Calculated properties

With r²SCAN, we obtain for sodium beta-alumina in P63/mmc, hexagonal a V/N of 11 Å3/atom. Experimentally, it has a volume of 10.53 Å³/atom (diffraction).